DFT results

SrTiF6 (Fm-3m) by DFT-LDA => calculated direct band gap 4.895 eV
ordered Mg0.2Cd0.4Hg0.4Te (No. 44), +4.5% biaxial (001) strain at constant perpendicular cell length by HSE06 hybrid DFT => calculated direct band gap 0.716 eV, strain energy 33.23 meV/atom, average in-plane stress (tensile positive) 3.142 GPa
C28F14O6 (No. 14) by HSE06+D3(BJ) => calculated direct band gap 1.677 eV
ordered Ga0.5In0.5S (No. 166) by HSE06 hybrid DFT => calculated direct band gap 1.657 eV
BiAsS3 (No. 160) by LDA (VWN) => calculated direct band gap 0.867 eV
SnAl4Sb2Se (No. 121) by GGA-PBEsol => calculated direct band gap 0.875 eV
Sr2AsBr (No. 166) by GLLB-SC => calculated direct band gap 3.348 eV
B6P5As (No. 8), applied [001]–[010] shear of +3.38% by evGW@r2SCAN => calculated direct band gap 2.197 eV
HBr (No. 107) by rev-vdW-DF2 => calculated direct band gap 3.941 eV
BaGe3Te4 (Pm) by SCAN0 => calculated direct band gap 1.763 eV, median energy of optical transitions 4.197 eV
HgLi2GeS2Se2 (No. 42) by WC => calculated direct band gap 1.203 eV
cubic antiperovskite Ca3GeO (Pm-3m), at 2 GPa by r2SCAN-L => calculated direct band gap 0.187 eV; vs measured: Ca3GeO (Imma): optical gap = 0.8 eV (from a Tauc plot for a direct gap, at room temperature, by diffuse reflectance, on a pressed powder)
C2As2F12N2Te4 (P21/c), at 8 GPa by r2SCAN+D3(BJ) => calculated direct band gap 1.300 eV
CTe2 (No. 64), under 1.5 GPa pressure by TASK => calculated direct band gap 0.849 eV
CuCd2GaS4 (copper cadmium gallium sulfide) (No. 31) by M11 => calculated direct band gap 6.881 eV, median energy of optical transitions 12.32 eV
C10H10Fe (P21/c), at 3 GPa by GW (G0W0@HSE06) => calculated direct band gap 5.269 eV